DFT results

According to PET-OMAD-S+D3(BJ) (machine-learned potential), a sheet of monoclinic GaTe (space group C2/m) (1 layer) has a cleavage energy of 0.50 J/m². According to r2SCAN+rVV10, the point defect W_Te⁰ (site 2 of 2) in STeW (space group P-6m2) (relative to the pure elements, supercell of 36 atoms) has a formation energy of 4.02 eV. At the LDA level, an isolated sheet of boron nitride (BN) (space group P-6m2) (thickness 1 layer) shows a calculated smallest direct gap of 4.605 eV. When BN (hexagonal layered, P63/mmc) is measured, the smallest direct gap is 6.36 eV (film, 300 K, photocurrent excitation spectroscopy). According to r2SCAN, a (100)-oriented surface of C₅Ta₂Zr₃ (space group R-3m) (film 11.2 angstroms in thickness) has a density of states within about 0.2 eV of the Fermi level of 0.419 states/eV per atom. According to PBEsol, a (0001)-oriented surface of scandium oxide (Sc₂O₃) (space group R-3c) (film 9.4 angstroms in thickness) has an ionization potential of 8.09 eV. At the r2SCAN level, a (110)-oriented surface of niobium iron antimonide half-Heusler (film 10.4 angstroms in thickness) shows a mean distance to the nearest neighbour of 2.471 Å, a distance between the film's outermost nuclei of 8.733 Å and a shortest distance between two atoms of 2.362 Å. At the PBE level, a (11-20)-oriented surface of alumina (Al₂O₃) (space group R-3) (film 4.8 angstroms in thickness) shows an ionization potential of 6.95 eV. At the PBEsol level, HfSi₄Ta (space group C2/m) shows a formation energy of -0.50 eV per atom. At the PBE+D3 level, BiSbTe₃ (space group P2/m) shows a formation energy of -0.19 eV per atom. According to PET-OMAD-S (machine-learned potential), the point defect Vac_Ge⁰ (site 5 of 7) in Ge₇Si (space group Cm) (Ge-rich environment, 32 atoms per supercell) has a formation energy of 2.27 eV. At the rVV10 level, AlInN₂ (space group P4/mmm) (remark: doubtful: it includes the strain energy of another functional's geometry) shows an energy of mixing from AlN and InN in the Fm-3m structure of 294.7 meV/atom. At the PBEsol level, a (0001) film of TaGe2 (about 9 Å thick, with V for the outermost Ta) shows a spin polarisation near the Fermi level of 5.41 % and a largest spin moment on one atom of 1.411 μB. According to PBE, Al₃GaSb₄ (space group P3m1) has a calculated band gap of 0.39 eV. According to PBE0@PBE, a sheet of 1T-HfS2 (space group P-3m1) (2 layers) has an ionization potential of 7.20 eV. At the PBEsol level, a (10-10)-oriented surface of Al₂Cu (space group P-3m1) (film 5.0 angstroms in thickness) shows a work function of 4.20 eV. According to LDA, the point defect Si_Al in AlGaInO₆Sc (space group R3) (1 of 4 replaced) has a substitution energy of 2.63 eV.